## Mg4S2SeTe (P3m1), under biaxial strain of -2% in the (0001) plane
AM05 results
computed lowest direct bandgap: 1.316 eV

## Sb3InTe6 (R-3m), R-3m ordering, 17% unlike pairs
rev-vdW-DF2 results
average volume per atom: 32 Å³/atom

## NpP2 (P4/nmm)
LDA+SOC results
magnetization M: 0.6 μ_B/atom

## In2AlPAs2 (P3m1), at 1.5 GPa
MS1 results
average volume per atom: 25 Å³/atom

## MgLa3N (Pmmm)
r2SCAN+SOC results
average volume per atom: 28 Å³/atom

## TbPt4Au (F-43m)
HSE06 results
magnetization M: 1.0 μ_B/atom

## ZrICl (P-1)
PET-MAD-S 1.6+D3(BJ) (machine-learned potential) results
shear modulus (VRH average): 16.98 GPa
aggregate Young's modulus Y (VRH): 42.47 GPa
Γ-point frequency of the computational cell's topmost phonon branch: 289.5 cm^-1
energy per atom referenced to the C2/m atomic arrangement: 13.03 meV atom⁻¹
isotropic Poisson ratio (VRH): 0.250

## Pt3Cu3Ga2 (Pmmm)
HSE06 results
Debye temperature ΘD from the average sound velocity: 312.7 K

## MnSiN2 (P63/mmc), on the lattice of MnCN2
LDA results
electronic density of states near the Fermi level (within about 0.2 eV): 0.369 states/eV per atom
largest local magnetic moment (spin contribution): 2.701 Bohr magnetons

## CaAuHg3 (I4mm)
vdW-DF3-opt2 results
average volume per atom: 25 Å³/atom

## Cu2InAlO4 (P2/m)
SevenNet-l3i5 (machine-learned potential) results
remark: without LO-TO splitting
highest-frequency Γ mode without LO–TO splitting: 700 cm^-1

## Cr6N (P-31m)
PBEsol results
calculated density: 7.347 g/cm³
mean NN distance: 1.893 Å
lattice parameter a: 4.486 Å
lattice constant c: 4.228 Å
d_avg (Cr site to first-shell neighbours): 1.893 Å

## Mo4ZrSTe9 (Cm)
LDA results
electronic density of states near the Fermi level (within about 0.4 eV): 0.390 states/eV per atom

## MnFe (Pmma)
RPA@r2SCAN results
remark: doubtful: it includes the strain energy of another functional's geometry
E_form: 0.1 eV/atom

## C10H4Br2N4S4 (P21/c), P = 4 GPa
rVV10 results
average volume per atom: 13 Å³/atom
measured: C10H4Br2N4S4 (P21/c) at ambient pressure: volume = 15.41 Å³/atom (296 K, diffraction)

## Ba2SrY3Ag3Al3 (Imm2), fixed Ba2SrY3Ag3In3 cell
HSE12 results
electronic density of states near the Fermi level (within about 0.4 eV): 0.551 states/eV per atom

## SnAsSe (Pnna)
rev-vdW-DF2 results
E_form: -0.2 eV/atom

## HfSn4S4Se6 (P3m1), under biaxial strain of +1% in the (0001) plane
GW (G₀W₀@PBE) results
computed lowest direct bandgap: 1.600 eV
median ħω of optical transitions: 5.308 eV

## Ta2Ir5Fe (Amm2)
PBEsol results
average volume per atom: 14 Å³/atom

## Ca3Ag2Sn (P4/mmm)
PBEsol results
remark: doubtful
polycrystalline transverse sound velocity: 2.182 km/s
Debye temperature ΘD from the average sound velocity: 246.9 K

## Hg3Cd3SSe5 (P3m1)
PET-OMat-S (machine-learned potential) results
average volume per atom: 30 Å³/atom

## LuAgCuAl (F-43m)
MS1 results
E_form: -0.4 eV/atom

## BiSbP2Te6 (Cm), under biaxial strain of -3% in the (100) plane
HSE06+D3(BJ) results
computed energy band gap: 0.3 eV

## CrPt5 (P4/mmm)
vdW-DF2 results
average volume per atom: 17 Å³/atom

## Zn3SnS4 (Pm-3m)
r2SCAN results
E_form: -0.5 eV/atom

## C16H10HgN4S4 (C2), P = 3 GPa
rVV10 results
average volume per atom: 11 Å³/atom
measured: C16H10HgN4S4 (C2) at ambient pressure: volume = 12.51 Å³/atom (105 K, diffraction)

## CuNi7Sn8 (P-3m1)
SevenNet-0 (machine-learned potential) results
remark: without LO-TO splitting
highest-frequency Γ mode without LO–TO splitting: 223 cm^-1

## RuNi3Cu4 (Cmm2)
HISS results
remark: doubtful
average volume per atom: 12 Å³/atom

## C14H10N4O4 (P-1), ε_[100] = -0.8%, uniaxial
r2SCAN+D3(BJ) results
effective mass of electrons: 3.66 mₑ

## D022 VPt3, under biaxial strain of -1.5% in the (100) plane
r2SCAN results
lattice constant c: 7.793 Å
calculated density: 18.13 g/cm³
mean NN distance: 2.718 Å
minimum first-shell distance around Pt: 2.712 Å
longest Pt–neighbour distance in the first coordination sphere: 2.778 Å
relative change in the (100) interplanar spacing: 1.675 %
measured: unstrained VPt3 (I4/mmm): a = 3.846, c = 7.796 Å

## CsLiTeSe (P3m1)
PET-OMat-S (machine-learned potential) results
remark: without LO-TO splitting
highest-frequency Γ mode without LO–TO splitting: 236 cm^-1

## Mg4Zn3CdSe8 (C2), ε_[001] = +4.5%, uniaxial
HSE06 results
computed energy band gap: 2.7 eV